Calculated properties

At the optB88-vdW level, PdPtTi2Si4 (Pm) (+2% uniaxial strain along [010], other dimensions held) shows an electronic DOS in a window of about ±0.2 eV centered on the Fermi energy of 0.439 states/eV per atom.

At the DFT-LDA level, Ni4LaNaSi2 (P-6m2) shows an electronic DOS in a window of about ±0.2 eV centered on the Fermi energy of 0.685 states/eV per atom.

According to r²SCAN, WTa (Cmmm) (-3.6% biaxial strain in the (100) plane, other dimensions held) has an electronic DOS in a window of about ±0.2 eV centered on the Fermi energy of 0.580 states/eV per atom and an average v_F of 7.789 10⁵ m/s.

At the GGA-PBEsol level, LaPd2Ge2 (I4/mmm) (+6.75% shear strain between [100] and [001]) shows an electronic DOS in a window of about ±0.2 eV centered on the Fermi energy of 0.551 states/eV per atom, an energy difference ΔE with respect to the unstrained lattice of 14.66 meV atom⁻¹ and a shear stress of 3.597 GPa.

At the revTPSS level, Pd3Pt3CoMn (P-4m2) (-3.6% uniaxial strain along [001]) shows an electronic DOS in a window of about ±0.2 eV centered on the Fermi energy of 0.973 states/eV per atom, a spin polarisation near the Fermi level of -10.74 % and a maximum atom-resolved spin moment of 3.828 μB.

According to r2SCAN+rVV10, As2OTe2 (P4/nmm) (remark: doubtful) has an electronic DOS in a window of about ±0.2 eV centered on the Fermi energy of 0.132 states/eV per atom.

According to AM05, TiAgAl2 (Fm-3m) has an electronic DOS in a window of about ±0.2 eV centered on the Fermi energy of 0.884 states/eV per atom, an average v_F of 2.837 10⁵ m/s and a maximum atom-resolved spin moment of 0.000 μB.

At the revPBE level, B19 PdTi (+4.5% uniaxial strain along [010], other dimensions held) shows an electronic DOS in a window of about ±0.2 eV centered on the Fermi energy of 1.413 states/eV per atom and an average v_F of 2.521 10⁵ m/s.

At the rev-vdW-DF2 level, Ru2ThGe2 (I4/mmm) (+0.8% uniaxial strain along [110]) shows an electronic DOS in a window of about ±0.2 eV centered on the Fermi energy of 0.475 states/eV per atom.

At the DFT-LDA level, TiSTe (P-6m2) shows an electronic DOS in a window of about ±0.2 eV centered on the Fermi energy of 0.825 states/eV per atom and a maximum atom-resolved spin moment of 0.042 μB.

According to MS2, Mn2NCl (P3m1) has an electronic DOS in a window of about ±0.2 eV centered on the Fermi energy of 0.227 states/eV per atom, an average v_F of 2.081 10⁵ m/s, a spin polarisation near the Fermi level of -19.76 % and a maximum atom-resolved spin moment of 3.300 μB.

At the PBE+D3(BJ) level, AuSbS2 (P4mm) (remark: doubtful) shows an electronic DOS in a window of about ±0.2 eV centered on the Fermi energy of 0.254 states/eV per atom.

At the revPBE level, palladium (Fm-3m) shows an electronic DOS in a window of about ±0.2 eV centered on the Fermi energy of 2.277 states/eV per atom, an average v_F of 2.656 10⁵ m/s, an isotropic shear modulus μ (Hill approximation) of 37.69 GPa, an isotropic Young's modulus in the Voigt–Reuss–Hill (VRH) scheme of 104.5 GPa, an elastic stiffness c11 of 177.2 GPa and an elastic stiffness c12 of 141.3 GPa. In experiments on Pd (Fm-3m), the shear modulus is 44.1 GPa (polycrystal, 293 K), the Young's modulus is 115 GPa, the C11 is 227.1 GPa (single crystal, 300 K) and the C12 is 176 GPa (fcc, 298 K).

At the GGA-PBEsol level, antiperovskite GaCr3N shows an electronic DOS in a window of about ±0.2 eV centered on the Fermi energy of 0.992 states/eV per atom.

According to GGA-PBE, Nb2AsP (Imm2) (+1.5% uniaxial strain along [010]) has an electronic DOS in a window of about ±0.2 eV centered on the Fermi energy of 0.175 states/eV per atom.

At the GGA-PBEsol level, NbN (Fm-3m) (remark: doubtful) shows an electronic DOS in a window of about ±0.2 eV centered on the Fermi energy of 0.433 states/eV per atom.

According to GGA-PBEsol, Al2NP (P-4m2) (+0.8% biaxial strain in the (110) plane) (remark: doubtful) has an electronic DOS in a window of about ±0.2 eV centered on the Fermi energy of 0.104 states/eV per atom.

According to LDA (VWN), EuAg3Au2 (Cmmm) (remark: doubtful) has an electronic DOS in a window of about ±0.2 eV centered on the Fermi energy of 0.770 states/eV per atom and a spin polarisation near the Fermi level of 51.83 %.

At the r²SCAN level, Pd4Pt (R-3m) (-1% uniaxial strain along [0001]) shows an electronic DOS in a window of about ±0.2 eV centered on the Fermi energy of 1.842 states/eV per atom.

At the r²SCAN level, Co2NBr (P-4m2) (on the lattice of Co2NCl) (remark: doubtful) shows an electronic DOS in a window of about ±0.2 eV centered on the Fermi energy of 0.229 states/eV per atom.

At the DFT-LDA level, Mn2SeTe (P-6m2) (+0.5% biaxial strain in the (11-20) plane) (remark: doubtful) shows an electronic DOS in a window of about ±0.2 eV centered on the Fermi energy of 0.144 states/eV per atom.

At the rev-vdW-DF2 level, hafnium carbide (P63/mmc) (on the lattice of HfN) shows an electronic DOS in a window of about ±0.2 eV centered on the Fermi energy of 0.230 states/eV per atom.

According to r²SCAN, W2VN3 (Amm2) (+2.25% shear strain between [010] and [100]) has an electronic DOS in a window of about ±0.2 eV centered on the Fermi energy of 0.495 states/eV per atom, an energy difference ΔE with respect to the unstrained lattice of 2.811 meV atom⁻¹ and a shear stress of 4.059 GPa.

According to MS2, γ-CuTi (P4/nmm) has an electronic DOS in a window of about ±0.2 eV centered on the Fermi energy of 0.603 states/eV per atom and an average v_F of 3.792 10⁵ m/s.

According to DFT-LDA, NiPdPt2Si4 (Pm) (at 10 GPa) has an electronic DOS in a window of about ±0.2 eV centered on the Fermi energy of 0.276 states/eV per atom.

At the r2SCAN+rVV10+SOC level, Sn4C3Ge (P3m1) shows an electronic DOS in a window of about ±0.2 eV centered on the Fermi energy of 0.227 states/eV per atom.

At the r2SCAN+rVV10 level, ReTiS4 (P-6m2) (at 2 GPa) shows an electronic DOS in a window of about ±0.2 eV centered on the Fermi energy of 0.478 states/eV per atom, a spin polarisation near the Fermi level of 69.56 % and a maximum atom-resolved spin moment of 0.610 μB.

At the PW91 level, cubic LaCoO3 (Pm-3m) (at 1.5 GPa) shows an electronic DOS in a window of about ±0.2 eV centered on the Fermi energy of 0.758 states/eV per atom, a spin polarisation near the Fermi level of -76.59 % and a maximum atom-resolved spin moment of 1.188 μB.

At the revTPSS level, AlRuNbTi (F-43m) (at 2.5 GPa) shows an electronic DOS in a window of about ±0.2 eV centered on the Fermi energy of 1.263 states/eV per atom and an average v_F of 2.532 10⁵ m/s.

According to TPSS, Ni4Pt2PdCo (Pmmm) has an electronic DOS in a window of about ±0.2 eV centered on the Fermi energy of 1.281 states/eV per atom, a spin polarisation near the Fermi level of -64.93 % and a maximum atom-resolved spin moment of 1.904 μB.

According to TPSS, ReSSe (R3m) has an electronic DOS in a window of about ±0.2 eV centered on the Fermi energy of 0.676 states/eV per atom and an average v_F of 3.601 10⁵ m/s.

According to r²SCAN, hcp Zn (P63/mmc) (+2% uniaxial strain along [0001], other dimensions held) has an electronic DOS in a window of about ±0.2 eV centered on the Fermi energy of 0.182 states/eV per atom and a uniaxial stress (tension positive) of 2.703 GPa.